Simulation summary

DFT-HSE06 predicts that Al3 As1 P2 (space group P3m1, No. 156) (+0.75% biaxial strain in the (0001) plane) has a computed smallest direct gap of 3.174 eV. DFT-HSE06 gives Pd7Co (space group Fm-3m) a net magnetization of 0.6 Bohr magnetons per atom. DFT-HSE06 predicts that Cu1 In2 Li1 Te4 (space group I-42m, No. 121) has a cell length a of 6.326 angstrom, a unit-cell parameter c of 12.66 angstrom, a density of 5.314 g/cc, a mean nearest-neighbour (NN) spacing of 2.677 angstrom and an average bond length from Te to its 4 closest atoms of 2.742 angstrom. DFT-r2SCAN gives Ag2 Ga2 S3 Te1 (space group C2, No. 5) (-1.5% biaxial strain in the (001) plane) an atomic volume of 23 A^3/atom. HSEsol predicts that Mg5SSe4 (space group I4/mmm) has a computed smallest direct gap of 2.966 eV. AM05 predicts that Y2S2Se (space group Immm) (+2.25% shear strain between [010] and [100]) has a computed smallest direct gap of 2.152 eV. HSE12 gives CdGaAlSSe3 (space group P1) a computed smallest direct gap of 3.288 eV, a directionally averaged hole effective mass (harmonic mean) of 0.494 m₀, a Voigt–Reuss–Hill shear modulus of 21.71 GPa, a Young's modulus (Voigt–Reuss–Hill average) of 54.75 GPa, a polycrystalline Poisson's ratio ν (Hill average) of 0.261 and a longitudinal sound speed in the polycrystalline material of 3.873 km s⁻¹. LDA (VWN) gives Co3 N1 Pt1 (space group Pm-3m, No. 221) (+2% biaxial strain in the (001) plane) a computed band-gap energy of 0.0 eV. DFT-PBEsol gives Co1 Ge1 Ni1 Si3 (space group R3m, No. 160) (+1.6% uniaxial strain along [0001]) a mean density of states in a window of roughly ±0.2 eV centred on EF of 0.199 states/eV per atom, a ΔE vs. the undeformed cell of 2.100 meV atom⁻¹ and an axial stress under uniaxial loading (tensile positive) of 3.412 GPa. GAM predicts that lead telluride (space group P6_3/mmc, No. 194) (-1.6% uniaxial strain along [11-20]) has an atomic volume of 39 A^3/atom. In the lab, unstrained PbTe (Fm-3m) shows a volume of 33.60 Å³/atom (diffraction). DFT (LDA) gives ordered Al0.5In0.5F2 (space group C2/c, No. 15) an atomic volume of 13 A^3/atom. DFT-PBEsol gives W2RuNi (space group Pmm2) (+1% uniaxial strain along [001]) a frequency of the lowest Γ-point optical mode (negative values denote imaginary frequencies) of 81.14 1/cm. mBJ predicts that Bi1 Cs2 P1 Sr2 (space group P4mm, No. 99) has a CBM effective mass of 0.28 m₀. DFT-PBEsol gives CuGa7 (space group Fm-3m) (on the lattice of AgGa7) (remark: without LO-TO splitting) a maximum zone-center phonon frequency (no LO-TO splitting) of 161 1/cm. PBEsol+SOC gives Cr1 Ir3 (space group Pm-3m, No. 221) a net magnetization of 0.3 Bohr magnetons per atom. DFT-r2SCAN predicts that Ca4SeTe3 (space group Cmmm) (-3% uniaxial strain along [010]) has an atomic volume of 30 A^3/atom. MACE-MPA-0 (machine-learned potential) predicts that Cr1 Na1 S4 Ti1 (space group Cm, No. 8) (at 10 GPa) has a frequency of the lowest Γ-point optical mode (negative values denote imaginary frequencies) of 111.9 1/cm. SevenNet-0 (machine-learned potential) predicts that Mn1 Rh2 (space group C2/m, No. 12) (on the lattice of MnPd2) has a frequency of the lowest Γ-point optical mode (negative values denote imaginary frequencies) of 65.37 1/cm. r²SCAN+D3(BJ)+SOC predicts that Cl6 Cs2 Na1 Rh1 (space group P-3m1, No. 164) has a formation energy of -1.8 eV/atom. DFT-r2SCAN predicts that ordered HgTe0.5Se0.5 (space group P-4m2, No. 115) has a frequency of the highest optical mode at Γ in the computed cell of 154.7 1/cm and an enthalpy of mixing ΔH_mix from the F-43m end members HgTe and HgSe of 11.56 meV atom⁻¹. DFT-HSE06 predicts that Al1 Br1 Cu1 Ga1 S3 (space group Cm, No. 8) (+1.5% shear strain between [001] and [010]) has a computed smallest direct gap of 2.497 eV. rVV10 predicts that ordered GeS0.5Te0.5 (space group R3m, No. 160) (at 2 GPa) (remark: without LO-TO splitting) has a maximum zone-center phonon frequency (no LO-TO splitting) of 215 1/cm. DFT-r2SCAN gives ordered In0.4Ga0.6P (space group I-4m2, No. 119) a density of 4.410 g/cc, a mean nearest-neighbour (NN) spacing of 2.412 angstrom, a cell length a of 3.973 angstrom, a unit-cell parameter c of 28.33 angstrom and an average of the 4 shortest interatomic distances from the P site of 2.442 angstrom. PET-MAD-S 1.6 (machine-learned potential) predicts that Ti3AlC (space group Pm-3m) (+1.2% biaxial strain in the (001) plane) has an atomic volume of 15 A^3/atom.